Computed values

- BaSrF₄ (No. 166): DFT (PBE) formation energy -3.89 eV/atom
- YSiGeTaO₈ (No. 82): vdW-DF-C09 mean electron effective mass 1.85 m_e
- GeSb₂Te₄ (No. 160), free-standing 2D crystal, number of layers: 1: DFT-LDA (remark: doubtful: it includes the strain energy of another functional's geometry) formation energy -0.04 eV/atom
- Mg₂SSe(112̄0) surface (No. 160), slab thickness = 18.2 Å: DFT-LDA surface energy 0.62 J/m2
- Ti2AlN (P63/mmc), (11-20) surface, 4.4 Å film: DFT (PBEsol) surface energy 2.44 J/m2
- CdZrN₂ (No. 166): DFT (PBEsol) formation energy -0.82 eV/atom
- Cu₂InAlO₄ (No. 164), zinc incorporated on the aluminum sublattice, substitution level 1/4: PET-OMat-S (machine-learned potential) substitution energy 3.63 eV
- Ga₂AlBAs₄(112̄0) surface (No. 156), slab thickness = 5.8 Å: DFT (PBEsol) calculated band gap 0.19 eV
- HfZrO4 (P-4m2), F substituting for O (next to 2 Zr), 6.25% F: DFT (PBEsol) calculated widest gap near the Fermi level 4.020 eV, calculated gap between filled and empty levels 0.000 eV
- InGaTe₂ (No. 10): TPSS calculated band gap 0.00 eV
- Bi2S3 (R-3m), sheet, 3 layers: DFT-LDA electron affinity 5.65 eV
- ZnS (No. 8): TPSS calculated widest gap near the Fermi level 2.447 eV, calculated gap between filled and empty levels 2.447 eV; vs experiment: ZnS (β (cubic)): band gap 3.6 eV (direct)
- GaP(110) surface, slab thickness = 7.7 Å: PET-OMat-S+D3(BJ) (machine-learned potential) surface energy 1.02 J/m2; vs experiment: surface energy 1.9 J/m² (zinc-blende, (110) face)
- Li₆CdCl₈ (No. 225): HSE06 hybrid DFT calculated band gap 5.67 eV
- WSSe, Cl substituting for S in a sheet, 1 in 12: DFT (PBE) (remark: doubtful) work function 3.45 eV
- AuGaTe2 (P3m1), Zn substituting for Ga, 25% Zn: DFT (PBE) density of states within about 0.4 eV of the Fermi level 0.254 states/eV per atom
- ZrSnSe₂Te₂ (No. 10), free-standing 2D crystal, 2 ML: PBE+D3(BJ) work function 5.40 eV
- Fe₂PtNi(110) surface (No. 47), slab thickness = 6.3 Å: optB88-vdW work function 4.94 eV
- ScTaMo₄ (No. 216), tungsten incorporated on the tantalum sublattice, substitution level 1/4: DFT (PBE) density of states within about 0.4 eV of the Fermi level 0.574 states/eV per atom
- 2H-PbI₂, free-standing 2D crystal, number of layers: 1: DFT-LDA hole mass (harmonic mean over directions) 1.117 m_e
- RhCo(112̄0) surface (No. 166), slab thickness = 7.9 Å: LDA (VWN) density of states within about 0.2 eV of the Fermi level 1.601 states/eV per atom, spin polarisation near the Fermi level -24.04 %, largest spin moment on one atom 1.934 μB
- InGaS2 (R3m), sheet, 3 layers: DFT-LDA (remark: doubtful) ionization energy 6.36 eV
- Ba₂Ag₂PBi(112̄0) surface (No. 187), slab thickness = 7.1 Å: DFT (PBEsol) (remark: doubtful) density of states within about 0.2 eV of the Fermi level 0.171 states/eV per atom
- LaY₂LuO₆ (No. 6), neutral oxygen vacancy (next to 2 La and 2 Y), 30 atoms/cell: HSE06+D3(BJ) calculated widest gap near the Fermi level 3.599 eV, calculated gap between filled and empty levels 1.442 eV
- tetragonal MoB(110) surface, slab thickness = 5.5 Å: r2SCAN meta-GGA work function 4.70 eV
- HfZrCN (R3m), Bi substituting for Zr, 14.3% Bi: revPBE density of states within about 0.4 eV of the Fermi level 0.234 states/eV per atom
- Ga₂AlInO₆ (No. 146), neutral antisite indium on the gallium sublattice (site 1 of 2), 40-atom supercell, elemental reference states: DFT (PBEsol) formation energy 1.34 eV
- B20 NiSi (P213): DFT (PBE) volume 11.5 Å³/atom; vs experiment: NiSi (Pnma): volume 12.10 Å³/atom (diffraction)
- Ge₄TeSe₃ (No. 160): DFT (PBE) bulk modulus 34 GPa; vs experiment: Ge4TeSe3 (alloy, P63mc): bulk modulus 20 GPa (synchrotron powder XRD in a diamond anvil cell)
- 3R delafossite YCuO₂: DFT-LDA volume 14.7 Å³/atom
- Ti2HgC2 (P4mm), neutral C interstitial, 40-atom cell, from the pure elements: DFT (PBE) formation energy 1.89 eV
- rock-salt CsCl (Fm-3m), (001) surface, 13.8 Å film: HSE06 hybrid DFT calculated smallest direct gap 5.871 eV; vs experiment: bulk CsCl (Pm-3m): band gap 8.3 eV